First-principles data

Within r²SCAN, CdCoNd2Mg in P4/mmm (remark: doubtful: the cell isn't fully relaxed) is found to have a formation energy per atom of -0.11 eV atom⁻¹.

Ga2ZnCu4Mn in P4/mmm was studied in EV93, where its mean density of states in a window of roughly ±0.4 eV centred on EF equals 0.348 states/eV per atom, its near-EF spin polarization equals -13.35 % and its maximum local spin moment equals 3.331 Bohr magnetons.

LiNi3 in Pm-3m was studied in PBEsol, where its mean density of states in a window of roughly ±0.4 eV centred on EF equals 1.346 states/eV per atom, its near-EF spin polarization equals -30.02 % and its maximum local spin moment equals 0.431 Bohr magnetons.

Within PBEsol, Ni2Nb in Immm is found to have a mean atomic volume of 12.6 Å³/atom.

AlPd in Pnma was studied in r²SCAN, where its mean atomic volume equals 14.4 Å³/atom.

Within r²SCAN, KCs5As2 in P-6m2 is found to have a mean atomic volume of 46.8 Å³/atom.

Within r²SCAN, CrMnB4 in P6/mmm (2/2 superlattice) is found to have a total magnetic moment per atom of 0.80 μB/atom.

Within r²SCAN, CrTi2 in I4/mmm is found to have a mean atomic volume of 15.1 Å³/atom.

Within PBEsol, NiAs-type BaO in P63/mmc is found to have a K0 of 76 GPa. When BaO (Fm-3m) is measured, the bulk modulus is 70.7 GPa (298 K, adiabatic).

Within TASK, W2HfVS8 in Pma2 (2 + 2 superlattice) is found to have a theoretical band gap Eg of 0.00 eV.

Within PBEsol, VTiB2 in P2_1/c (2/2 superlattice) is found to have a mean atomic volume of 9.6 Å³/atom.

Ga3Al3N3P2As in Pm (1/1 superlattice) was studied in HSE06, where its theoretical band gap Eg equals 0.53 eV.

Within MN12-SX, tetragonal YNbO4 in I41/a is found to have a median energy of optical transitions of 10.21 eV.

Within PBEsol, AuCdTi2 in P2_1/m (4/4 superlattice) is found to have a mean atomic volume of 17.2 Å³/atom.

Within PET-MAD-S 1.6 (machine-learned potential), A15 GaMo3 is found to have a formation energy per atom of -0.18 eV atom⁻¹. Experiment gives it a formation enthalpy of -66.4 kJ/mol, or -0.172 eV/atom (powder, high-temperature direct synthesis calorimetry).

Within PBEsol, Pt2YbAs2 in Fmmm (remark: doubtful: the average over energy may be far from the value at the Fermi level itself, and can even change the other way) is found to have a mean density of states in a window of roughly ±0.4 eV centred on EF of 2.172 states/eV per atom.